{"compound": "Ba2MnAlN3", "space_group": "P-1", "method": "DFT-r2SCAN", "V/N [Å³/atom]": 17}
{"compound": "Ti15VO24", "space_group": "P1", "method": "r2SCAN+U", "V/N [Å³/atom]": 11}
{"compound": "Nb5CuB3", "space_group": "Pmc21", "method": "DFT-r2SCAN", "V/N [Å³/atom]": 13}
{"compound": "Tb3ScFe8Si4C4", "space_group": "C2/c", "method": "DFT-r2SCAN", "V/N [Å³/atom]": 13}
{"compound": "SrLa2ZnO5", "space_group": "Pbcm", "method": "DFT-r2SCAN", "V/N [Å³/atom]": 14}
{"compound": "Y2Fe3Si4", "space_group": "Ibam", "method": "DFT-r2SCAN", "V/N [Å³/atom]": 16}
{"compound": "cubic perovskite strontium cobaltite", "space_group": "Pm-3m", "method": "r2SCAN+U", "V/N [Å³/atom]": 11, "experiment": "volume = 11.23 Å³/atom (diffraction)"}
{"compound": "vanadyl phosphate (VO(PO4))", "space_group": "Cc", "method": "DFT-r2SCAN", "V/N [Å³/atom]": 15, "experiment": "VO(PO4) (Pnma): volume = 11.87 Å³/atom (diffraction)"}
{"compound": "Mn3Al2B3", "space_group": "Cmcm", "method": "DFT-r2SCAN", "V/N [Å³/atom]": 10}
{"compound": "Ti2Mo3Al5", "space_group": "P21/m", "method": "DFT-r2SCAN", "V/N [Å³/atom]": 15}
{"compound": "Hg2ZnO3", "space_group": "P63/mmc", "method": "r2SCAN+rVV10", "V/N [Å³/atom]": 12}
{"compound": "ScBeP", "space_group": "P63/mmc", "method": "DFT-r2SCAN", "V/N [Å³/atom]": 14}
{"compound": "Rb6NiPd2Cr6Te12", "space_group": "Fmmm", "method": "r2SCAN+rVV10", "V/N [Å³/atom]": 32}
{"compound": "BeTa2O6", "space_group": "P321", "method": "DFT-r2SCAN", "V/N [Å³/atom]": 11}
{"compound": "LaMnCoSn2", "space_group": "P4/nmm", "method": "DFT-r2SCAN", "V/N [Å³/atom]": 23}
{"compound": "Ni2Rh2O5", "space_group": "C2/c", "method": "r2SCAN+U", "V/N [Å³/atom]": 10}
{"compound": "GaSnTaS5", "space_group": "P-3", "method": "r2SCAN+rVV10", "V/N [Å³/atom]": 22}
{"compound": "La4CuTi2O11", "space_group": "P4/mmm", "method": "DFT-HSE06", "V/N [Å³/atom]": 14}
{"compound": "Mn2PdBi2", "space_group": "P3m1", "method": "r2SCAN+rVV10", "V/N [Å³/atom]": 22}
{"compound": "YRu3P4", "space_group": "P-1", "method": "r2SCAN+rVV10", "V/N [Å³/atom]": 15}
{"compound": "Nd2Pd3Sb4", "space_group": "P63/mcm", "method": "r2SCAN+rVV10", "V/N [Å³/atom]": 24}
{"compound": "B2 ScPt", "space_group": "Pm-3m", "method": "DFT-r2SCAN", "V/N [Å³/atom]": 18, "experiment": "volume = 17.45 Å³/atom (diffraction)"}
{"compound": "NaCl-type zirconium monophosphide", "method": "DFT-r2SCAN", "V/N [Å³/atom]": 19, "experiment": "volume = 18.30 Å³/atom (diffraction)"}
{"compound": "Fe9O14", "space_group": "P21/c", "method": "r2SCAN+U", "V/N [Å³/atom]": 10}
{"compound": "CuSiO3", "space_group": "Pmma", "method": "r2SCAN+U", "V/N [Å³/atom]": 13, "experiment": "CuSiO3 (R-3): volume = 15.50 Å³/atom (diffraction)"}
{"compound": "Be4Ge5As6Te", "space_group": "F-43m", "method": "HSEsol", "V/N [Å³/atom]": 20}
{"compound": "TiSnWO7", "space_group": "P21/c", "method": "r2SCAN+rVV10", "V/N [Å³/atom]": 11}
{"compound": "WFe3Co8Ga4", "space_group": "P4/mmm", "method": "DFT-r2SCAN", "V/N [Å³/atom]": 12}
{"compound": "MgNiFeRuO6", "space_group": "R3", "method": "r2SCAN+U", "V/N [Å³/atom]": 10}
{"compound": "Ca3RuO5", "space_group": "P21", "method": "DFT-r2SCAN", "V/N [Å³/atom]": 13}
{"compound": "Cs4Au3Sn", "space_group": "I-43m", "method": "DFT-r2SCAN", "V/N [Å³/atom]": 48}
{"compound": "ScPd2Bi", "space_group": "Fm-3m", "method": "r2SCAN+rVV10", "V/N [Å³/atom]": 19}